First-principles data

Task: estimate the SevenNet-0 (machine-learned potential) result for ordered Mg0.25Cd0.75S0.5Se0.5 (space group Amm2).
Answer: incompressibility 46 GPa

Task: estimate the DFT (PBEsol) result for ordered HgS0.75Se0.25 (space group P3m1).
Answer: formation energy per atom -0.20 eV/atom

Q: What does DFT (PBE) give for FeAuOTe (space group Cmme)?
A: The atomic volume is 19.3 Å^3/atom.

Task: estimate the DFT (PBE) result for hafnium germanate (space group Pnc2).
Answer: formation energy per atom -2.53 eV/atom

Q: What does r2SCAN+SOC give for ordered Ga0.625Sc0.375N (space group P3m1)?
A: The electron band mass is 0.23 m_e.

Task: estimate the rev-vdW-DF2 result for h-BN (space group P63/mmc) (-1.5% uniaxial strain along [1-100]).
Answer: strain-induced change in total energy 5.481 meV atom⁻¹ and axial stress under uniaxial loading (tensile positive) -12.89 GPa

Q: What does DFT (PBE) give for ordered W0.5Mo0.5 (space group Cmme) ((001) biaxial strain, ε∥ = +1.6%, ε⊥ = 0)?
A: The DOS within ~0.2 eV of EF is 0.555 states/eV per atom.

Q: What does PET-MAD-S 1.6 (machine-learned potential) give for Mg2Zn3O5 (space group I-4m2) (+0.75% uniaxial strain along [001])?
A: The atomic volume is 11.8 Å^3/atom.

Task: estimate the PBE+D3 result for Ga5AlN6 (space group Cm).
Answer: formation energy per atom -0.83 eV/atom

Q: What does PBE+U give for Ba6Ti5MnO18 (space group P3m1)?
A: The a-axis lattice constant is 5.760 angstrom and the lattice parameter c is 14.13 angstrom.

Q: What does DFT (PBE) give for HfSnSe4 (space group Cmmm)?
A: The atomic volume is 27.5 Å^3/atom.

Q: What does DFT (r2SCAN) give for zinc-blende GaN (space group F-43m) (+1% biaxial strain in the (001) plane)?
A: The atomic volume is 11.5 Å^3/atom.
When unstrained GaN (P63mc) is measured, the volume is 11.52 Å³/atom (diffraction).

Q: What does DFT (r2SCAN) give for MgZnCd2O4 (space group Cmc21)?
A: The atomic volume is 14.0 Å^3/atom.

Q: What does Tersoff (force field) give for ordered Ge0.75Si0.25 (space group R3m)?
A: The lowest optical phonon frequency at Γ (imaginary shown as negative) is 119.7 cm⁻¹.

Q: What does DFT (PBE) give for In3Ag5Cu2 (space group Pm) ((001) biaxial strain, ε∥ = +3%, ε⊥ = 0)?
A: The DOS within ~0.2 eV of EF is 0.344 states/eV per atom, the strain-induced change in total energy is 13.01 meV atom⁻¹ and the direction-averaged in-plane stress σip (positive for tension) is 3.297 GPa.

Task: estimate the MACE-MPA-0 (machine-learned potential) result for VBiSe4 (space group P-6m2) (remark: doubtful: it includes the strain energy of another functional's geometry).
Answer: formation energy per atom -0.20 eV/atom